Computed values

When Ga4NP3 (#156) (+1% [1-100] uniaxial strain) is calculated with DFT-LDA, the theoretical bandgap is 0.00 eV.

When ordered Ge0.125Si0.875 (#8) (+1.6% equibiaxial strain in (010)) is calculated with HSE06@PBE, the theoretical bandgap is 0.99 eV.

We ran HISS on C5H4N2O3S2 (#2) and found that its theoretical bandgap is 3.61 eV.

When La2AsPO8 (I-4) (+1% uniaxial strain along [100]) is calculated with DFT (PBEsol), the theoretical bandgap is 4.22 eV.

When 6R-TaSe2 (#160) (+1% biaxial strain in (0001), no Poisson relaxation) is calculated with rVV10, the theoretical bandgap is 0.00 eV. When unstrained TaSe2 (phase not stated) is measured, the band gap is 0 eV (a metal, no gap).

When CoPd4In3 (P2/m) is calculated with hybrid DFT (HSE06), the theoretical bandgap is 0.00 eV.

When Mg6Zn3HgS2Te8 (#8) is calculated with TASK, the theoretical bandgap is 1.49 eV.

We ran HSE06+D3 on C2H5F6N2Bi (#14) (cell parameters taken from C2H5F6N2Sb) and found that its theoretical bandgap is 4.66 eV.

We ran DFT-LDA on AlB2-type NbB2 and found that its theoretical bandgap is 0.00 eV. When it is measured, the band gap is 0 eV (a metal, no gap).

When B20 FeSi is calculated with DFT (r2SCAN), the theoretical bandgap is 0.31 eV. When it is measured, the band gap is 0.07 eV (cubic B20, single crystal, 10 K, infrared reflectivity with Kramers-Kronig analysis).

We ran PBE0 on AlBN2 (P3m1) (+1.5% biaxial strain in the (0001) plane, other dimensions held) and found that its theoretical bandgap is 6.38 eV.

We ran hybrid DFT (HSE06) on B2Al5As4Sb3 (#160) and found that its theoretical bandgap is 0.00 eV.

When AlB2As3 (#186) is calculated with MN15-L, the theoretical bandgap is 0.58 eV.

When Cs2Ag2ZrSe4 (C222) is calculated with DFT (PBEsol), the theoretical bandgap is 1.85 eV.

We ran hybrid DFT (HSE06) on CoPS3 (#12) and found that its theoretical bandgap is 0.00 eV.

We ran hybrid DFT (HSE06) on Lu2AsBi (#129) and found that its theoretical bandgap is 0.00 eV.